{"compound": "Si3GeO8", "space_group": "Pmmm", "method": "DFT-PBE", "average volume per atom [Å3/atom]": 8.5}
{"compound": "trigonal Sc2AlN3", "space_group": "P-3m1, no. 164", "method": "rVV10", "calculated bandgap energy [eV]": 0.39}
{"compound": "Li2MnTa3O8", "space_group": "R3m", "system": "+3% uniaxial strain along [0001]", "method": "PW91", "net magnetic moment μ [μ_B/atom]": 0.32}
{"compound": "monoclinic ordered Hf0.25Zr0.5Ti0.25N", "space_group": "C2, no. 5", "method": "PW91", "remark": "doubtful: it includes the strain energy of another functional's geometry", "formation energy from the elements [eV/atom]": -1.94}
{"compound": "trigonal ordered Cd0.5Zn0.5O", "space_group": "P3m1, no. 156", "method": "DFT-PBE", "average volume per atom [Å3/atom]": 14.7}
{"compound": "orthorhombic PbSi2C3", "space_group": "Imm2, no. 44", "system": "+2.4% [010] uniaxial strain", "method": "DFT-PBE", "average electron effective mass [m₀]": 0.29}
{"compound": "Pb2LaVO6", "space_group": "Pmm2", "method": "DFT-PBEsol", "average volume per atom [Å3/atom]": 16.4}
{"compound": "orthorhombic Si2N2O (disilicon dinitride oxide)", "space_group": "Imm2, no. 44", "method": "DFT-PBEsol", "Debye temperature from elastic constants [K]": 803.4}
{"compound": "ZrW3TiC5", "space_group": "R3m", "system": "-1.2% biaxial strain in the (0001) plane", "method": "DFT-PBEsol", "remark": "doubtful", "ΔE vs. the undeformed cell [meV/atom]": 4.992}
{"compound": "Fe3Ni3AlSb", "space_group": "Amm2", "system": "-0.75% biaxial strain in the (001) plane", "method": "DFT-PBE", "net magnetic moment μ [μ_B/atom]": 0.79}
{"compound": "tetragonal ScTaO4 (scandium tantalate)", "space_group": "P-4m2, no. 115", "method": "DFT-PBEsol", "formation energy from the elements [eV/atom]": -3.13}
{"compound": "orthorhombic AgCuTa2S6", "space_group": "Cmmm, no. 65", "method": "DFT-r2SCAN", "calculated density [g/cm³]": 6.079, "mean nearest-neighbor separation [Å]": 2.462, "lattice constant a [Å]": 9.222, "b lattice parameter [Å]": 9.249, "cell length c [Å]": 4.647, "⟨d⟩ from the Cu site to its 4 NNs [Å]": 2.730}
{"compound": "NiAs-type PtSn", "space_group": "P6_3/mmc, no. 194", "method": "DFT-r2SCAN", "average volume per atom [Å3/atom]": 20.3, "experiment": "volume = 19.78 Å³/atom (diffraction)"}
{"compound": "monoclinic GeO2 (germania)", "space_group": "Cc, no. 9", "system": "+0.75% (001) biaxial strain", "method": "HSE06@PBE", "calculated bandgap energy [eV]": 5.14, "experiment": "unstrained GeO2 (rutile, P42/mnm): band gap = 4.68 eV"}
{"compound": "Ta2Si", "space_group": "Fm-3m", "method": "DFT-PBE", "electronic DOS in a window of about ±0.2 eV centered on the Fermi energy [states/eV per atom]": 0.659, "mean carrier speed at the Fermi energy [10⁵ m/s]": 5.525, "GH [GPa]": 31.41, "Hill-averaged Young's modulus [GPa]": 88.83}
{"compound": "tetragonal SrPbSn2O6", "space_group": "I-42m, no. 121", "method": "r²SCAN+rVV10", "remark": "doubtful: it includes the strain energy of another functional's geometry", "formation energy from the elements [eV/atom]": -2.19}
{"compound": "Al2O2Se", "space_group": "I4/mmm", "method": "SevenNet-0 (machine-learned potential)", "remark": "doubtful: the cell is unstable against strain in DFT", "elastic modulus C11 [GPa]": 221.2, "elastic modulus C12 [GPa]": 106.9, "elastic modulus C13 [GPa]": 21.30, "elastic modulus C33 [GPa]": 221.3, "elastic modulus C44 [GPa]": -40.77}
{"compound": "trigonal CaZn2P2", "space_group": "P-3m1, no. 164", "system": "+1.5% (11-20) biaxial strain", "method": "DFT-PBEsol", "average electron effective mass [m₀]": 0.32}
{"compound": "CoAlNi", "space_group": "P3m1", "method": "DFT-PBEsol", "formation energy from the elements [eV/atom]": -0.14}
{"compound": "TaWReP3", "space_group": "Cm", "method": "LAK", "calculated bandgap energy [eV]": 0.00}
{"compound": "tetragonal ordered InP0.8Sb0.2", "space_group": "I-4m2, no. 119", "system": "+2% [100] uniaxial strain", "method": "GFN1-xTB (tight binding)", "ΔE vs. the undeformed cell [meV/atom]": 2.066, "uniaxial stress σ (positive in tension) [GPa]": 1.199}
{"compound": "cubic STO", "system": "+1% [001] uniaxial strain", "method": "DFT-r2SCAN", "average electron effective mass [m₀]": 0.60, "experiment": "SrTiO3 (Pm-3m): electron mass = 1.5 mₑ (a cyclotron mass, at a low temperature, by quantum oscillations, on electron-doped single crystals)"}
{"compound": "PbTe (lead(II) telluride)", "system": "two-dimensional crystal", "method": "DFT-r2SCAN", "electron affinity χ [eV]": 3.15}
{"compound": "wurtzite-derived zinc silicon nitride", "system": "-1.5% [100] uniaxial strain", "method": "DFT-PBE", "average electron effective mass [m₀]": 0.37}
{"compound": "trigonal YAl3N4", "space_group": "P3m1, no. 156", "system": "at the lattice parameters of InAl3N4", "method": "GLLB-SC", "calculated smallest direct gap [eV]": 4.701}
{"compound": "rhombohedral RuIr3O8", "space_group": "R-3, no. 148", "method": "DFT-PBE", "formation energy from the elements [eV/atom]": -0.76}
{"compound": "tetragonal ordered SrHf0.5Ti0.5O3", "space_group": "P4/mmm, no. 123", "system": "+3% [100] uniaxial strain", "method": "DFT-PBE", "average electron effective mass [m₀]": 0.63}
{"compound": "tetragonal ordered MgS0.5Se0.5", "space_group": "P-4m2, no. 115", "system": "+2.4% (001) biaxial strain", "method": "DFT-r2SCAN", "average volume per atom [Å3/atom]": 24.6}
{"compound": "Pb3ZrSn2O9", "space_group": "Cmm2", "method": "MACE-MPA-0 (machine-learned potential)", "min. optical phonon freq. at Γ (imag. as negative) [cm⁻¹]": -64.00}
{"compound": "hexagonal perovskite rubidium nickel chloride", "system": "-2.25% (0001) biaxial strain", "method": "DFT-PBE", "remark": "doubtful", "average electron effective mass [m₀]": 4.01}
{"compound": "orthorhombic HfNbTi2Si4", "space_group": "Pmmm, no. 47", "method": "DFT-PBEsol", "electronic DOS in a window of about ±0.2 eV centered on the Fermi energy [states/eV per atom]": 0.557}
{"compound": "orthorhombic AuInF4", "space_group": "Cmmm, no. 65", "method": "r²SCAN+D3(BJ)", "average electron effective mass [m₀]": 0.55}